Calculated properties

At the r²SCAN+D3(BJ) level, CClN [Pmmn] (at the lattice parameters of CBrN) (remark: doubtful) shows a mean electron mass of 0.80 m_e.

At the BEEF-vdW level, RuPd3Ir2Si3 [Amm2] shows a volume of 14.5 Å³/atom.

According to rVV10, C15H7Cl2N4O2 [P21/c] (at 1 GPa) (remark: doubtful: the gap is so narrow that the bands may be inverted) has a mean electron mass of 0.74 m_e.

According to LDA+U, SnGeO$_4$ [Cm] has a mean electron mass of 0.22 m_e.

According to rev-vdW-DF2, SiCl$_3$At [Pmn2$_1$] has an energy of formation of -1.09 eV/atom.

At the r²SCAN+D3(BJ) level, Mo$_3$TaS$_7$Te [P3m1] (+6.75% [11$\bar{2}$0]/[1$\bar{1}$00] shear strain) shows a density of states within about 0.4 eV of the Fermi level of 0.219 states/eV per atom, an energy relative to the unstrained cell of 21.05 meV/atom and a shear stress of 5.149 GPa.

According to DFT (LDA), C$_3$H$_7$NO$_2$ [P$\bar{1}$] has a calculated band gap of 5.57 eV.

According to DFT-PBEsol, zinc telluride [P6$_3$/mmc] (initialized in the NiAs-type phase) has a volume of 22.7 Å³/atom. In the lab, ZnTe (F-43m) shows a volume of 28.22 Å³/atom (diffraction).

At the GW (G0W0 from PBEsol) level, Ga$_6$PAs$_5$ [C2] (+1% [100] uniaxial strain) shows a calculated smallest direct gap of 1.345 eV.

According to HSE06+D3, Hf2SnS2Se4 [P3m1] has a mean electron mass of 0.44 m_e.

According to DFT (LDA), Al$_5$Ti$_4$Pt [P4/m] (remark: doubtful: it includes the strain energy of another functional's geometry) has an energy of formation of -0.49 eV/atom.

According to GAM, RuPrNaH$_6$ [P4$_2$/mmc] has a density of states within about 0.4 eV of the Fermi level of 0.858 states/eV per atom, a spin polarisation near the Fermi level of 96.02 %, a largest spin moment on one atom of 2.186 μB and an energy relative to the F-43m order of 10.25 meV/atom.